RaAc2PtO5 (space group P4/mbm) was studied in DFT (r2SCAN), where its band gap E$_g$ neglecting spin-orbit coupling (r2SCAN) equals 2.77 eV. Within DFT (r2SCAN), potassium osmium hydride (K$_3$OsH$_7$) (space group No. 42) is found to have a band gap E$_g$ neglecting spin-orbit coupling (r2SCAN) of 3.16 eV. Within DFT (r2SCAN), rubidium calcium bismuth chloride (RbCaBiCl$_6$) (space group No. 163) is found to have a band gap E$_g$ neglecting spin-orbit coupling (r2SCAN) of 4.71 eV. Within DFT (r2SCAN), C19H14O2 (space group P-1) is found to have a band gap E$_g$ neglecting spin-orbit coupling (r2SCAN) of 3.52 eV. C$_3$BiH$_9$ (space group No. 2) was studied in DFT (r2SCAN), where its band gap E$_g$ neglecting spin-orbit coupling (r2SCAN) equals 4.01 eV. C15H20N4 (space group C2/m) was studied in DFT (r2SCAN), where its band gap E$_g$ neglecting spin-orbit coupling (r2SCAN) equals 2.38 eV. half-Heusler ZrRhBi was studied in DFT (r2SCAN), where its band gap E$_g$ neglecting spin-orbit coupling (r2SCAN) equals 1.14 eV. sodium thallium fluoride (Na$_4$TlF$_5$) (space group No. 12) was studied in DFT (r2SCAN), where its band gap E$_g$ neglecting spin-orbit coupling (r2SCAN) equals 3.47 eV. Within DFT (r2SCAN), monocalcium silicate (CaSiO$_3$) (space group No. 14) is found to have a band gap E$_g$ neglecting spin-orbit coupling (r2SCAN) of 5.71 eV. Within DFT (r2SCAN), MgSb$_2$O$_2$(PO$_4$)$_2$ (space group No. 1) is found to have a band gap E$_g$ neglecting spin-orbit coupling (r2SCAN) of 3.08 eV. potassium metaarsenite (KAsO$_2$) (space group No. 57) was studied in DFT (r2SCAN), where its band gap E$_g$ neglecting spin-orbit coupling (r2SCAN) equals 4.25 eV. Rb$_2$Li$_2$GeS$_4$ (space group No. 15) was studied in DFT (r2SCAN), where its band gap E$_g$ neglecting spin-orbit coupling (r2SCAN) equals 3.16 eV. Within DFT (r2SCAN), cesium uranium vanadium oxide (CsUV$_3$O$_{11}$) (space group No. 14) is found to have a band gap E$_g$ neglecting spin-orbit coupling (r2SCAN) of 2.23 eV. Cu$_3$NbTe$_2$S$_2$ (space group No. 35) was studied in DFT (r2SCAN), where its band gap E$_g$ neglecting spin-orbit coupling (r2SCAN) equals 1.19 eV. orthorhombic palladium disulfide was studied in DFT (r2SCAN), where its band gap E$_g$ neglecting spin-orbit coupling (r2SCAN) equals 0.08 eV. In the lab, it shows a band gap of 0.7 eV. KLi$_2$BN$_2$ (space group No. 139) was studied in DFT (r2SCAN), where its band gap E$_g$ neglecting spin-orbit coupling (r2SCAN) equals 3.80 eV.